Calculated properties

r²SCAN+D4, Reuss's bound, as under hydrostatic pressure gives B2 iron monoaluminide a compression modulus of 104 GPa. Measurements on it find a bulk modulus of 138 GPa (298 K, isothermal).
HSEsol predicts that cesium tetrachlorocuprate [Pnma] has a calculated smallest direct band-gap energy E_g,dir of 2.49 eV.
RPBE predicts that C12A7 [I-4] (remark: the highest polar mode's) has a Γ-point TO mode frequency of 870 cm⁻¹.
LAK gives CsCl-type TlI [Pm-3m] (remark: without LO-TO splitting) a highest optical phonon frequency at Γ of 22 cm⁻¹. When TlI (Pm-3m) is measured, the zone-centre TO phonon is 53 cm⁻¹ (CsCl type, infrared absorption).
RPBE gives LiGdF4 [I41/a] a compression modulus of 66 GPa. Measurements on it find a bulk modulus of 76 GPa (Birch-Murnaghan fit).
HSE06 hybrid DFT gives double perovskite Sr2InNbO6 [P2_1/c] a unit cell dimension a of 5.717 angstrom, a cell length b of 5.760 angstrom, a unit-cell edge length c of 9.921 angstrom and a beta of 125.27 °. Experimentally, Sr2InNbO6 (P21/c) has a = 5.733, b = 5.748 Å (X-ray powder diffraction, on the paper's own axes).
HSE06 hybrid DFT gives gallium nitride a ΔE_f of -0.55 eV/atom. As measured, it has a formation enthalpy of -160 kJ/mol, or -0.85 eV/atom.
GGA-PBEsol gives potassium telluride [Fm-3m] a calculated VBM–CBM gap of 2.17 eV.
revPBE predicts that chalcopyrite ZnSiAs2 [I-42d] has an optical dielectric constant of 13.1. When it is measured, the electronic permittivity is 10.308 (in the basal plane).
r²SCAN+D4 predicts that KV4O10 [Cmcm] has a ΔE_f of -2.58 eV/atom.
G0W0@r²SCAN, plus r²SCAN's shift by spin-orbit coupling gives Hg7InS6Cl5 [P-1] (geometry optimized at the r²SCAN+rVV10 level) a calculated smallest direct band-gap energy E_g,dir of 2.83 eV.
r²SCAN+D4 gives CaBi2 [Cmcm] a mean atomic volume of 30.9 Å^3/atom. Experimentally, it has a volume of 30.82 Å³/atom (diffraction).
revPBE+D3 gives hexagonal Mn5Si3 [P63/mcm] a ΔE_f of -0.50 eV/atom. Measurements on it find a formation enthalpy of -200.9 kJ/mol, or -0.2603 eV/atom (298 K).
BLYP gives Co3Al2Si3O12 [Ia-3d] a ΔE_f of -2.25 eV/atom.
r²SCAN+rVV10 gives rock-salt rubidium chloride (remark: without LO-TO splitting) a highest optical phonon frequency at Γ of 127 cm⁻¹. Experimentally, RbCl (Fm-3m) has a highest zone-centre phonon of 118 cm⁻¹ (film, far-infrared transmission).
GGA-PBE gives HoNiSb [F-43m] a unit cell dimension a of 6.334 angstrom. In the lab, it shows a = 6.262 Å (diffraction).